Computed values

- monoclinic indium gallium aluminum arsenide (InGa3Al2As6) (space group C2, no. 5), Tl_Ga defect (site 1 of 2), 1 in 12: AM05 (remark: doubtful: it includes the strain energy of another functional's geometry) ΔE_sub 1.04 eV
- ReB2-type WB2: AM05 mean density of states in a window of roughly ±0.4 eV centred on EF 0.143 states/eV per atom
- rhombohedral K4CdBi2 intermetallic (space group R-3m, no. 166), (11-20)-oriented surface, 12.2 Å film: HSE06 hybrid DFT calculated bandgap energy 0.74 eV
- monoclinic Co3Si2Ge2 (space group Cm, no. 8): DFT (PBEsol) (remark: doubtful: the cell and its end members may not have kept one structure) mixing energy relative to Co3Ge4 and Co3Si4 in the C2/m structure 12.59 meV atom⁻¹
- tetragonal iron gallium silicide (Fe6GaSi) (space group P4/mmm, no. 123), Li_Ga defect, 1 in 4: MACE-MPA-0 (machine-learned potential) ΔE_sub 1.22 eV
- tetragonal UPS (space group P4/nmm, no. 129): HSE06 hybrid DFT magnetic moment per atom 0.71 Bohr magnetons per atom; vs measured: saturation moment per atom = 0.3433 μB (single crystal, 20 K, vibrating-sample magnetometry)
- monoclinic SrAlSiN3 (space group P2_1, no. 4), C_N defect (next to 1 Al and 2 Si), 1 in 24: r2SCAN+D4 M_tot per cell 1 μB, maximum site-projected spin moment 0.413 μB
- rhombohedral In2TeS (space group R3m, no. 160): PET-MAD-S 1.6+D3(BJ) (machine-learned potential) elastic tensor component C44 9.55 GPa, Hill-averaged Poisson ratio 0.284
- tetragonal TiPd2 intermetallic (space group I4/mmm, no. 139), Sn_Pd defect, 1 in 18: r2SCAN+SOC ΔE_sub -0.30 eV
- cubic MgAg2Cu intermetallic (space group Fm-3m, no. 225): DFT-LDA mean density of states in a window of roughly ±0.2 eV centred on EF 0.299 states/eV per atom, ⟨vF⟩ 12.20 10⁵ m/s
- tetragonal VCr7 intermetallic (space group I4/mmm, no. 139): DFT (PBEsol) (remark: without LO-TO splitting) highest-frequency Γ mode without LO–TO splitting 350 1/cm
- LiBaPO4 (space group Cc), N substituting for O (site 2 of 4), 1 in 24: MACE-MPA-0 (machine-learned potential) ΔE_sub 4.62 eV
- MgPtZn (space group F-43m): HSE06 hybrid DFT calculated bandgap energy 0.00 eV
- Ti5WZn2 (space group I4/mmm), Nb substituting for Ti (next to 8 Ti, 2 W and 4 Zn), 1 in 20: r2SCAN meta-GGA lattice constant a 4.527 Å, c 12.48 Å, mean distance between the dopant and its 14 nearest neighbours 2.938 Å, ΔV/V (per-atom volumes) 0.135 %
- (001)-oriented monoclinic InAlPSb surface (space group P2_1/m, no. 11), 9.7 Å film: r2SCAN meta-GGA E_surf 0.30 J m⁻²
- trigonal cesium thorium iodide (Cs2ThI6) (space group P-3m1, no. 164), (0001)-oriented surface, 13.7 Å film: HSE06 hybrid DFT average nearest-neighbor distance ⟨dNN⟩ 3.286 Å, slab thickness between the outermost nuclei 10.71 Å, separation of the closest pair of atoms 3.053 Å
- (010)-oriented monoclinic InAl4As3Sb2 surface (space group Cm, no. 8), 6.3 Å film: HSE06 hybrid DFT EA 4.74 eV
- BaInAs (space group Pnma): r2SCAN meta-GGA mean density of states in a window of roughly ±0.4 eV centred on EF 0.191 states/eV per atom
- tetragonal lanthanum antimonide (La2Sb) (space group I4/mmm, no. 139): r2SCAN meta-GGA lattice constant a 4.655 Å, c 18.29 Å, density 6.696 g/cc, average nearest-neighbor distance ⟨dNN⟩ 3.326 Å, separation of the closest pair of atoms 3.291 Å; vs measured: a = 4.626, c = 18.06 Å (powder, 298 K, X-ray diffraction), density = 6.87 g/cm³ (298 K, X-ray density)
- rhombohedral Ir3Pt intermetallic (space group R-3m, no. 166), (11-20)-oriented surface, 4.1 Å film: HSE06 hybrid DFT workfunction 4.68 eV
- tetragonal La8As5P (space group I-4, no. 82), Sb_As defect (site 2 of 2), 20% Sb: DFT (PBEsol) mean density of states in a window of roughly ±0.4 eV centred on EF 0.796 states/eV per atom
- Mg3La4 (space group Cmmm), Al substituting for Mg, 1 in 12: SevenNet-0 (machine-learned potential) (remark: doubtful: it relaxed to a cell whose proportions differ from the given one's by over 8%) ΔE_sub -0.51 eV
- tetragonal Ni3In intermetallic (space group I4/mmm, no. 139), (100)-oriented surface, 7.5 Å film: PET-OMat-S (machine-learned potential) E_surf 1.63 J m⁻²
- rhombohedral yttrium hafnium nitride (YHfN2) (space group R-3m, no. 166), (11-20)-oriented surface, 4.9 Å film: r2SCAN meta-GGA average nearest-neighbor distance ⟨dNN⟩ 2.237 Å, slab thickness between the outermost nuclei 3.486 Å, separation of the closest pair of atoms 2.164 Å